Q: What does DFT-LDA give for Nb4VC2N3 (P-6m2) (-1.5% uniaxial strain along [11-20])?
A: The density of states within about 0.2 eV of the Fermi energy is 0.485 states/eV per atom.

Q: What does MACE-MPA-0 (machine-learned potential) give for tin dioxide (SnO2) (#60) (on the lattice of TiO2)?
A: The lowest Γ-point phonon frequency excluding acoustic modes (imaginary reported as negative) is 100.5 cm⁻¹.

Q: What does GGA-PBE give for γ-NOTa (+0.75% shear strain between [001] and [010])?
A: The computed band gap is 2.2 eV.
In the lab, unstrained NOTa (C2/m) shows an optical gap of 2.15 eV (roughly, at an unstated temperature).

Task: estimate the revPBE result for CCo2Se (#31) (remark: doubtful: it includes the strain energy of another functional's geometry).
Answer: heat of formation 0.2 eV per atom

Task: estimate the HSE result for Zn7S4Se3 (R3m).
Answer: computed lowest direct band-gap energy E_dir 2.609 eV

Task: estimate the SevenNet-l3i5 (machine-learned potential) result for tin telluride (SnTe) (#63) (remark: doubtful: it includes the strain energy of another functional's geometry).
Answer: heat of formation -0.3 eV per atom
Experiment gives SnTe (Fm-3m) a formation enthalpy of -60.7 kJ/mol (298 K).

Task: estimate the GGA-PBEsol result for tungsten mononitride (WN) (#186) (-3.6% biaxial strain in the (0001) plane, other dimensions held).
Answer: lowest Γ-point phonon frequency excluding acoustic modes (imaginary reported as negative) 62.47 cm⁻¹

Q: What does GGA-PBEsol give for PtSiZr (#62) (+3% biaxial strain in the (001) plane)?
A: The total energy per atom referenced to zero strain is 30.41 meV/atom and the average in-plane normal stress (+ tensile, − compressive) is 9.627 GPa.

Q: What does GGA-PBE give for NbSi4Ti2Zr (#47) (remark: doubtful: it includes the strain energy of another functional's geometry)?
A: The heat of formation is -0.5 eV per atom.

Task: estimate the DFT-LDA result for wurtzite aluminum arsenide (#186) (+1.5% biaxial strain in the (0001) plane).
Answer: total (electronic + ionic) dielectric constant 12
Experimentally, unstrained AlAs (F-43m) has a static permittivity of 10.06 (300 K, derived from the measured refractive index).

Task: estimate the GGA-PBE result for Ge2Se2SnTe (#156).
Answer: V/N 27 Å3/atom

Task: estimate the GGA-PBE result for rock-salt LiCl (Fm-3m).
Answer: V/N 17 Å3/atom
When it is measured, the volume is 17.00 Å³/atom (diffraction).

Q: What does WC give for CdPbS2 (#115)?
A: The computed band gap is 1.0 eV.

Q: What does PET-OMat-S (machine-learned potential) give for hcp Fe (P63/mmc)?
A: The V/N is 10 Å3/atom.
Experiment gives Fe (Im-3m) a volume of 11.76 Å³/atom (298 K, diffraction).

Q: What does RPBE+D3 give for InLiSe (C2/m) (at 4 GPa)?
A: The density of states within about 0.4 eV of the Fermi energy is 0.144 states/eV per atom.

Task: estimate the EAM (force field) result for Ag3Pt (#221).
Answer: G_H 44.22 GPa, E_Hill 120.1 GPa, elastic modulus C11 174.9 GPa, elastic modulus C12 124.5 GPa, elastic modulus C44 64.35 GPa and Poisson's ratio ν_H in the Hill approximation 0.358

Task: estimate the GGA-PBEsol result for Cs2O6SSeZn (#166) (R-3m order with 100% unlike pairs).
Answer: V/N 17 Å3/atom

Task: estimate the GGA-PBE result for AlGaN3Y (#156) (on the lattice of YScGaN3).
Answer: electron effective mass m* 0.38 m_0

Task: estimate the GGA-PBEsol result for BGa2P3 (#44).
Answer: directional harmonic mean hole mass ⟨1/m_h*⟩⁻¹ 0.240 m_0

Task: estimate the SevenNet-l3i5 (machine-learned potential) result for SrHfO3 (P4/mbm).
Answer: relative total energy (Pm-3m phase taken as zero) -20.37 meV/atom

Task: estimate the PET-OMat-S (machine-learned potential) result for GaIn3Se4 (#121).
Answer: V/N 28 Å3/atom

Q: What does GGA-PBE give for CZTS (Cu2ZnSnS4) (#82)?
A: The heat of formation is -0.5 eV per atom.
Experimentally, it has a formation enthalpy of -467.6 kJ/mol.

Task: estimate the GGA-PBE result for W5MoN6 (Pmm2) (+2.25% shear strain between [010] and [001]).
Answer: mean NN distance 2.152 Å, minimum distance from Mo to its nearest neighbors 2.196 Å and longest Mo–X distance (X = first-shell neighbor) 2.535 Å

Q: What does GGA-PBEsol give for B20 GeRu (#198)?
A: The D_calc is 10.23 g cm⁻³, the mean NN distance is 2.447 Å, the lattice constant a is 4.831 Å and the average distance from the Ru site to its 13 nearest neighbors is 2.764 Å.
Measurements on GeRu (P213) find a = 4.846 Å (FeSi type, x-ray diffraction).

Q: What does LAK give for BaO6Ru2Sr (#225) (remark: doubtful: the cells may be in different spin or electronic states, so their differences needn't come from the stated change)?
A: The density of states within about 0.2 eV of the Fermi energy is 0.266 states/eV per atom, the DOS spin polarization near E_F is -55.13 % and the largest local magnetic moment (spin contribution) is 1.782 Bohr magnetons.

Task: estimate the rigid-ion Morse (force field) result for Ba2O6TiZr (#225) (+1.5% uniaxial strain along [110]) (remark: without LO-TO splitting).
Answer: top zone-centre optical mode 847 cm⁻¹

Q: What does r²SCAN give for Al2InN5Sc2 (#71)?
A: The lattice constant a is 3.094 Å, the unit cell dimension b is 4.439 Å, the unit-cell edge length c is 15.40 Å, the D_calc is 5.162 g cm⁻³ and the mean NN distance is 2.122 Å.

Task: estimate the GGA-PBE result for AlN2Sc (#156) (-3% biaxial strain in the (0001) plane).
Answer: lattice constant a 3.240 Å, unit-cell edge length c 5.365 Å, D_calc 3.402 g cm⁻³, mean NN distance 1.940 Å, minimum distance from Al to its nearest neighbors 1.895 Å and longest Al–X distance (X = first-shell neighbor) 1.954 Å

Task: estimate the GGA-PBEsol result for Ni2RuSi6 (#164).
Answer: heat of formation -0.4 eV per atom

Task: estimate the HSE result for O8Ti3V (#186).
Answer: magnetic moment per atom 0.1 μB per atom

Q: What does GGA-PBEsol give for B2FeNi (#38) (-1% uniaxial strain along [010])?
A: The lattice constant a is 3.006 Å, the unit cell dimension b is 2.823 Å, the unit-cell edge length c is 7.271 Å, the D_calc is 7.327 g cm⁻³, the mean NN distance is 1.955 Å and the minimum distance from Ni to its nearest neighbors is 2.067 Å.

Q: What does TPSS give for Bi2HfO6Pb (#25)?
A: The directional harmonic mean hole mass ⟨1/m_h*⟩⁻¹ is 1.139 m_0.